Compound  Space group  System  Theory  Remark  Result  lab value
h-BN-like bulk GaN (layers kept flat) with 16.7 cat.% Sc filling consecutive basal planes one at a time  -  Ga40Sc8N48 periodic cell, no epitaxial constraint, relaxed lattice  r2SCAN+rVV10  -  a-axis length 3.394 Å; c lattice parameter 4.553 Å  -
h-BN-like AlN with 8.33% B substitution on the cation sublattice, layers constrained to be planar  -  epitaxially strained to the (0001) plane of the wurtzite phase at +1% biaxial strain, single Al44B4N48 SQS  r2SCAN meta-GGA  not checked against measurements  a-axis length 3.095 Å; c lattice parameter 4.517 Å  -
hexagonal wurtzite AlN with a cation-site Be fraction of 2.08% and an anion-site O fraction of 2.08%  -  stress-free, Al47BeN47O SQS supercell, one configuration  r2SCAN+rVV10  not checked against measurements  a-axis length 3.101 Å; c lattice parameter 4.961 Å  -
wurtzite GaN with Y on 16.7% of the cation sites  -  (0001) film at +1% biaxial strain, one quasi-random Ga40Y8N48 cell  DFT (PBEsol)  not checked against measurements  a-axis length 3.320 Å; c lattice parameter 5.207 Å  -
rock salt Ga0.75Sc0.25N with In on 2.08% of the cation sites  -  stress-free, one quasi-random Ga35Sc12InN48 cell  r2SCAN meta-GGA  not checked against measurements  a-axis length 4.309 Å  -
AlTi4N3  P63/mmc  -  r2SCAN meta-GGA  -  unit cell dimension a 2.980 Å; unit-cell parameter c 23.406 Å  a = 2.99, c = 23.37 Å
magnesium- and tantalum-codoped wurtzite AlN, with 16.7% and 8.33% of cation sites occupied, respectively  -  (0001)-oriented film at 0% biaxial strain, single Al36Mg8Ta4N48 special quasirandom structure  DFT (PBEsol)  not checked against measurements  a-axis length 3.189 Å; c lattice parameter 5.030 Å  -
Al0.75Sc0.25N (wurtzite), La content 16.7% of cation sites  -  stress-free, Al28Sc12La8N48 SQS supercell, one configuration  r2SCAN meta-GGA  not checked against measurements  a-axis length 3.370 Å; c lattice parameter 5.220 Å  -
B-doped zinc-blende Ga0.75Sc0.25N (2.08% of cations replaced)  -  stress-free, Ga35Sc12BN48 SQS supercell, one configuration  DFT-LDA  not checked against measurements  a-axis length 4.525 Å  -
polar orthorhombic (Pca21) ZrO2 with N on 3.12% of the anion sites and F on 3.12% of the anion sites  -  Zr32O60N2F2 periodic cell, no epitaxial constraint, relaxed lattice  DFT-LDA  not checked against measurements  a-axis length 5.214 Å; cell parameter b 5.024 Å; c lattice parameter 5.047 Å  -
ZnO (wurtzite), Be content 8.33% of cation sites  -  (0001)-oriented film at 0% biaxial strain, single Zn44Be4O48 special quasirandom structure  DFT-LDA  not checked against measurements  a-axis length 3.141 Å; c lattice parameter 5.081 Å  -
AlN (wurtzite), Lu content 8.33% of cation sites  -  (0001)-oriented film at +2% biaxial strain, single Al44Lu4N48 special quasirandom structure  r2SCAN meta-GGA  not checked against measurements  a-axis length 3.224 Å; c lattice parameter 4.945 Å  -
rs-AlN doped with 8.33 cation% Mg and 8.33 anion% O  -  stress-free, Al44Mg4N44O4 SQS supercell, one configuration  DFT (PBEsol)  not checked against measurements  a-axis length 4.063 Å  -
PdCd  P4/mmm  -  DFT (PBEsol)  -  unit cell dimension a 2.9981 Å; unit-cell parameter c 3.6649 Å  a = 3.028, c = 3.631 Å (diffraction)
polar orthorhombic (Pca21) Hf0.5Zr0.5O2 with Be on 3.12% of the cation sites and compensating vacancies on 1.56% of the O sites  -  (001) film at -2% biaxial strain, one quasi-random Zr16Hf15BeO63 cell  DFT (PBEsol)  not checked against measurements  a-axis length 5.132 Å; cell parameter b 4.932 Å; c lattice parameter 5.141 Å  -
anatase-type TiO2–SnO2 superlattice with (001) stacking  -  period of 1 + 1 cation planes, relaxed to zero stress, I-4m2 symmetry, axes a ≤ b referred to the ideal anatase cell  r2SCAN+rVV10  not checked against measurements  unit-cell dimension a 3.848 Å; unit-cell edge length b 3.848 Å; unit cell parameter c 10.164 Å; volume per formula unit 37.63 Å3  -
h-BN-like Al0.67Sc0.33N with 12.5% Ge and 4.17% compensating vacancies on the cation sublattice, constrained to be planar  -  stress-free, Al24Sc16Ge6N48 SQS supercell, one configuration  r2SCAN meta-GGA  not checked against measurements  a-axis length 3.443 Å; c lattice parameter 4.321 Å  -
zinc- and silicon-codoped wurtzite GaN, with 16.7% and 16.7% of cation sites occupied, respectively  -  (0001)-oriented film at 0% biaxial strain, single Ga32Zn8Si8N48 special quasirandom structure  r2SCAN+rVV10  not checked against measurements  a-axis length 3.148 Å; c lattice parameter 5.128 Å  -
wurtzite Al0.67Sc0.33N in which Ca replaces 6.25% of the cations and 2.08% of the N sites are left vacant for charge compensation  -  stress-free, Al29Sc16Ca3N47 SQS supercell, one configuration  r2SCAN+rVV10  not checked against measurements  a-axis length 3.316 Å; c lattice parameter 4.969 Å  -
wurtzite Al0.75Sc0.25N with Si on 6.25% of the cation sites and compensating vacancies on 2.08% of the cation sites  -  (0001) film at -2% biaxial strain, one quasi-random Al32Sc12Si3N48 cell  DFT (PBEsol)  not checked against measurements  a-axis length 3.154 Å; c lattice parameter 5.087 Å  -
perovskite SrTiO3 with 1 In for Ti and 1 interstitial H in 4 formula units  -  lowest arrangement found, stress-free, space group P1, pseudocubic axes a ≤ b ≤ c  DFT (PBEsol)  not checked against measurements  unit-cell dimension a 3.865 Å; unit-cell edge length b 3.938 Å; unit cell parameter c 4.098 Å; volume per formula unit 62.37 Å3; mean metal–anion–metal bridging angle between octahedra 165.3 °; maximum absolute deviation of the lattice angles α, β, γ from 90° 0.3 °  -
Yb-substituted AlN in the rocksalt structure (Yb cation-site fraction 8.33%)  -  stress-free, Al44Yb4N48 SQS supercell, one configuration  r2SCAN meta-GGA  not checked against measurements  a-axis length 4.124 Å  -
layered hexagonal (held flat) GaN with Er on 16.7% of the cation sites  -  stress-free, one quasi-random Ga40Er8N48 cell  r2SCAN meta-GGA  not checked against measurements  a-axis length 3.416 Å; c lattice parameter 4.766 Å  -
perovskite-phase SrTiO3 with Sn occupying 7 of the Ti sites in 8 formula units  -  single SQS, zero stress, space group P-1, pseudocubic axes a ≤ b ≤ c  DFT-LDA  not checked against measurements  unit-cell dimension a 3.982 Å; unit-cell edge length b 3.988 Å; unit cell parameter c 3.990 Å; volume per formula unit 63.35 Å3; mean metal–anion–metal bridging angle between octahedra 157.3 °; maximum absolute deviation of the lattice angles α, β, γ from 90° 0.1 °  -